According to PET-OMat-S+D3(BJ) (machine-learned potential), zinc blende gallium(III) nitride (at 4 GPa) has a volume of 11.3 Å³/atom. When GaN (P63mc) at ambient pressure is measured, the volume is 11.52 Å³/atom (diffraction). According to PBEsol, Nd$_{2}$O$_{3}$ (neodymia) (P-3m1, No. 164) (+1.5% biaxial strain in the (0001) plane) has a largest spin moment on one atom of 2.831 μB, an energy relative to the unstrained cell of 5.201 meV/atom and a mean in-plane stress, positive in tension of 4.446 GPa. Measurements on unstrained Nd2O3 (trigonal A-type, P-3m1) find an ordered moment of 1.87 μB (ceramic, for Nd, 0.28 K, neutron powder diffraction). At the GW (G0W0 from PBE) level, ReO3-type tungstic oxide (-2% uniaxial strain along [110]) shows a theoretical band gap of 0.99 eV. Measurements on WO3 (P21/c) find a band gap of 2.6 eV (n-type). At the PBEsol level, IrPdCoFe (Pmmm, No. 47) shows a density of 13.48 g/cm³, a mean distance to the nearest neighbour of 2.606 Å, a lattice constant a of 3.617 Å, a lattice constant b of 3.751 Å, a lattice constant c of 3.754 Å and a mean distance from the Ir site to its 12 nearest neighbours of 2.622 Å. According to PET-OMAD-S (machine-learned potential), sphalerite-type cadmium telluride (-2.4% biaxial strain in the (001) plane) has a volume of 33.7 Å³/atom. When unstrained CdTe (F-43m) is measured, the volume is 34.01 Å³/atom (diffraction). According to AM05, ordered Zr$_{0.25}$Ti$_{0.75}$Si (Cc, No. 9) has a density of states within about 0.4 eV of the Fermi level of 0.405 states/eV per atom. At the PBEsol level, ordered CaZr$_{0.5}$Ti$_{0.5}$O$_{3}$ (P4/mmm, No. 123) (on the lattice of Pb2ZrTiO6) shows a mean distance to the nearest neighbour of 2.149 Å and a mean distance from the Ca site to its 12 nearest neighbours of 2.851 Å. At the PBEsol level, Sb (Pm-3m) shows a volume of 28.7 Å³/atom. Measurements on Sb (Pm-3m) find a volume of 31.55 Å³/atom (diffraction). At the PBE level, Sn$_{2}$Fe$_{4}$Ba (I4/mcm, No. 140) shows a largest spin moment on one atom of 2.420 μB. According to PBEsol, ScTlS$_{2}$ (P6$_{3}$/mmc, No. 194) (+1% biaxial strain in the (0001) plane) has a lattice constant a of 3.766 Å, a lattice constant c of 14.64 Å, a density of 5.789 g/cm³, a mean distance to the nearest neighbour of 2.724 Å, a shortest distance from Sc to its first shell of neighbours of 2.586 Å and a longest distance from Sc to its first shell of neighbours of 2.586 Å. Experiment gives unstrained ScTlS2 (P63/mmc) a = 3.761, c = 14.942 Å (powder). According to GLLB-SC, PbSb2O6-type calcium metaantimonate (P-31m, No. 162) (+0.75% uniaxial strain along [1-100]) has a theoretical smallest direct gap of 5.776 eV. According to SevenNet-l3i5 (machine-learned potential), Ta$_{3}$CuO$_{8}$ (Pmmn, No. 59) has an energy of formation of -2.43 eV/atom. According to PET-OMAD-S+D3(BJ) (machine-learned potential), In$_{2}$NBr (R3m, No. 160) has a volume of 22.1 Å³/atom. At the PBEsol level, Ti$_{2}$NbMoO$_{8}$ (C2/m, No. 12) (-3% biaxial strain in the (010) plane) shows a longest distance from O to its first shell of neighbours of 2.032 Å and a strain normal to the (010) plane of 3.408 %. At the PBEsol level, defect chalcopyrite mercury gallium selenide (-3% biaxial strain in the (110) plane) shows a volume of 24.5 Å³/atom. At the PET-OMat-S (machine-learned potential) level, AlZr$_{2}$Sc (Fm-3m, No. 225) (remark: without LO-TO splitting) shows a top optical phonon of 241 cm-1. According to PBEsol, AlTaO$_{4}$ (aluminium tantalate) (Pbcn, No. 60) has a volume of 10.0 Å³/atom. When it is measured, the volume is 10.06 Å³/atom (diffraction). According to LDA, Co$_{3}$Fe (Pm-3m, No. 221) has a density of states within about 0.2 eV of the Fermi level of 1.263 states/eV per atom, a mean Fermi velocity of 2.695 10⁵ m/s, a spin polarisation near the Fermi level of -34.98 % and a largest spin moment on one atom of 2.347 μB. At the PBEsol level, TiSnMg$_{2}$O$_{6}$ (Pmm2, No. 25) (remark: doubtful) shows a hole mass (harmonic mean over directions) of 1.721 m_e. According to PBE, Al$_{2}$BiLaO$_{6}$ (I-42m, No. 121) (at 1.5 GPa) (remark: doubtful) has a hole mass (harmonic mean over directions) of 1.352 m_e. At the CHGNet 0.3.0 (machine-learned potential) level, CrNbN$_{2}$ (Pmm2, No. 25) (+1.2% uniaxial strain along [001]) shows a volume of 9.9 Å³/atom. According to rVV10, HgPbTe$_{2}$ (P3m1, No. 156) has a density of 6.504 g/cm³, a mean distance to the nearest neighbour of 2.958 Å, a lattice constant a of 4.689 Å, a lattice constant c of 8.889 Å and a mean distance from the Te site to its first shell of neighbours of 2.989 Å. According to PET-MAD-S 1.6 (machine-learned potential), Al$_{5}$GaN$_{6}$ (Amm2, No. 38) has a bulk modulus of 205 GPa. According to PBE, TaSi$_{3}$C$_{4}$ (Cm, No. 8) has a volume of 10.8 Å³/atom. At the r2SCAN level, WSiC$_{2}$ (Pm, No. 6) (+1.5% uniaxial strain along [010]) shows a volume of 11.7 Å³/atom. At the PET-OMat-S (machine-learned potential) level, PtCo$_{7}$Fe$_{2}$ (P3m1, No. 156) shows an energy of formation of 0.05 eV/atom. At the modified Tersoff (force field) level, hexagonal diamond Si (P63/mmc) shows a transverse speed of sound in a polycrystal of 5.443 km/s and an elastic Debye temperature of 660.1 K. In the lab, Si (Fd-3m) shows a transverse speed of sound of 5.33 km/s and a Debye temperature of 645 K (compiled low-temperature limit). According to vdW-DF-cx, Ca$_{2}$O (R-3m, No. 166) has a density of states within about 0.2 eV of the Fermi level of 0.410 states/eV per atom and a mean Fermi velocity of 2.324 10⁵ m/s. According to PBEsol+D3, ordered In$_{0.5}$Al$_{0.5}$P (P-4m2, No. 115) has a theoretical smallest direct gap of 1.325 eV. As measured, In0.5Al0.5P (alloy, F-43m) has a smallest direct gap of 2.61 eV (film, 6e+17 carriers per cm³, p-type cladding layer in laser structure, photoreflectance). At the PBEsol level, Pd$_{2}$CaP$_{2}$ (I4/mmm, No. 139) (+1% biaxial strain in the (001) plane) shows a lowest optical phonon at the zone centre (negative if imaginary) of 86.24 cm⁻¹. According to HSE06, Cu2GeHfO4 (P-3m1) has a theoretical band gap of 0.00 eV. At the PBEsol0 level, Pt$_{2}$ZnCaF$_{12}$ (P-1, No. 2) shows a theoretical band gap of 5.14 eV.